First-principles data

At the PBE level, MoAl2 (space group P6/mmm) shows a formation energy of -0.14 eV atom⁻¹. According to PBE, Nb3TaN4 (space group P-6m2, No. 187) (remark: doubtful: it includes the strain energy of another functional's geometry) has a formation energy of -1.30 eV atom⁻¹. In the lab, TiH2 (Fm-3m) shows a formation enthalpy of -140 kJ/mol. According to PBEsol, TiH2 (space group P4_2/mnm, No. 136) (remark: doubtful: it relaxed to a cell whose proportions differ from the given one's by over 8%) has a formation energy of -0.36 eV atom⁻¹. According to r2SCAN, NbTiN2 (space group P-6m2) has a formation energy of -1.57 eV atom⁻¹. According to PBE, NiCu3 (space group P-6m2, No. 187) (remark: doubtful: it includes the strain energy of another functional's geometry) has a formation energy of 0.04 eV atom⁻¹. According to r2SCAN, BaCu2Se2 (space group I4/mmm, No. 139) has a formation energy of -1.03 eV atom⁻¹. As measured, Ca2Pb (Pnma) has a formation enthalpy of -215.6 kJ/mol. According to LDA, Ca2Pb (space group Fm-3m, No. 225) has a formation energy of -0.62 eV atom⁻¹. Measurements on MgS (Fm-3m) find a formation enthalpy of -346 kJ/mol (298.15 K). According to PET-OMat-S (machine-learned potential), rock-salt MgS (space group Fm-3m, No. 225) has a formation energy of -1.43 eV atom⁻¹. At the LDA level, shandite-type Ni3In2S2 shows a formation energy of -0.53 eV atom⁻¹. At the SevenNet-0 (machine-learned potential) level, CuTaW2 (space group P4mm, No. 99) shows a formation energy of 0.05 eV atom⁻¹. At the PBEsol level, TaMoC2 (space group P-6m2, No. 187) shows a formation energy of -0.25 eV atom⁻¹. At the PBEsol level, Ti4Al2CN (space group P-3m1, No. 164) shows a formation energy of -1.03 eV atom⁻¹. According to r2SCAN, TaWNbRu (space group F-43m) has a formation energy of -0.13 eV atom⁻¹. At the r2SCAN level, MoTaW2 (space group P4/mmm) shows a formation energy of -0.08 eV atom⁻¹. According to PET-OMat-S (machine-learned potential), CaMg2N2 (space group P-3m1, No. 164) has a formation energy of -0.84 eV atom⁻¹. At the r2SCAN level, ScB2C2 (space group P4/mbm, No. 127) shows a formation energy of -0.51 eV atom⁻¹. At the PBE level, Mg6Bi3Sb (space group Cm, No. 8) shows a formation energy of -0.26 eV atom⁻¹. According to PBE, W2AlN (space group P6_3/mmc, No. 194) (remark: doubtful: it includes the strain energy of another functional's geometry) has a formation energy of -0.08 eV atom⁻¹. At the PET-OMat-S (machine-learned potential) level, Cd2BeSeTe2 (space group I-4m2, No. 119) shows a formation energy of -0.45 eV atom⁻¹. At the r2SCAN level, TaNbC2 (space group P-6m2, No. 187) shows a formation energy of -0.58 eV atom⁻¹. At the PBEsol level, NbRuRhAl (space group P4mm) shows a formation energy of -0.62 eV atom⁻¹. According to r2SCAN, Heusler TiPd2Sn has a formation energy of -0.61 eV atom⁻¹. According to PET-OMat-S (machine-learned potential), RhPtTi2 (space group P4/mmm, No. 123) has a formation energy of -0.78 eV atom⁻¹. According to PBEsol, TaHfC2 (space group P4/mmm, No. 123) has a formation energy of -0.87 eV atom⁻¹.